DFT results

crystal, space group, case, method, result, measured
In₆AsP₂Sb₃, P31m, -, RPBE+D3, mixing energy relative to In₂PSb and In₂AsSb in the P3m1 structure -1.176 meV per atom, -
rock-salt magnesia (110), -, 9.0-Å-thick slab, PBE, ionisation energy 4.67 eV, MgO (Fm-3m): ionisation energy 6.7 eV (MIES)
PtNiGe2, Pmn21, -, PBEsol, mean atomic volume 14.8 A^3/atom, -
HfSn₂GeO₈, Imm2, "V_{O}[0] center (site 2 of 4), 36-atom supercell", HSE06@PBE, calculated largest energy gap near the Fermi level 2.394 eV; calculated gap between the highest occupied and lowest unoccupied levels 2.394 eV, -
NaCl-type rubidium hydride (110), -, 10.5-Å-thick slab, PBEsol, E_vac − E_CBM 1.01 eV, -
YSeH (112̄0), P6̄m2, 7.6-Å-thick slab, HSE06@PBE, calculated bandgap 2.54 eV, -
alpha-iron (110), -, 9.9-Å-thick slab, PBEsol, surface energy per unit area 2.89 J m⁻², "Fe (δ, Im-3m): mean surface energy 1.91 J/m² (at melting point, in argon, zero creep)"
TaWSe4, C2/m, "sheet, 2 layers", PBE+D3(BJ), cleavage energy Ecl 0.62 J m⁻², -
Sc2Ti2O7, C2/m, -, LDA, E_form -3.62 eV atom⁻¹, -
InBNSb, R3m, "O_{N} center, substitution level 1/7", PBE, electronic DOS in a window of about ±0.4 eV centered on the Fermi energy 0.149 states/eV per atom, -
Ga₂Al₃Sb₅, R3m, -, PBE, unit-cell edge length a 4.405 Å; cell parameter along the c axis 53.84 Å; ρ 4.566 g/cm³; mean nearest-neighbor separation 2.694 Å; min. internuclear distance 2.686 Å, -
2H-WTe2, P63/mmc, "sheet, 3 layers", HSE06@PBE, calculated Eg^dir 1.556 eV, -
Sn₂S₃Se, Ima2, "Fe_{Sn} center (next to 5 S and 1 Se), substitution level 1/8", PBE, M_tot per cell 1.998 μB; maximum site-projected spin moment 1.708 μB, -
thallium lead iodide (110), Cmcm, 8.7-Å-thick slab, HSE03, calculated Eg^dir 3.089 eV, bulk TlPbI3 (Cmcm): band gap 2.25 eV (single crystal)
B₁₂AsP, R3m, -, PBEsol+D3(BJ), mean atomic volume 8.8 A^3/atom, -
NaCuSe (100), P4/nmm, 4.0-Å-thick slab, MACE-MPA-0 (machine-learned potential), surface energy per unit area 0.36 J m⁻², -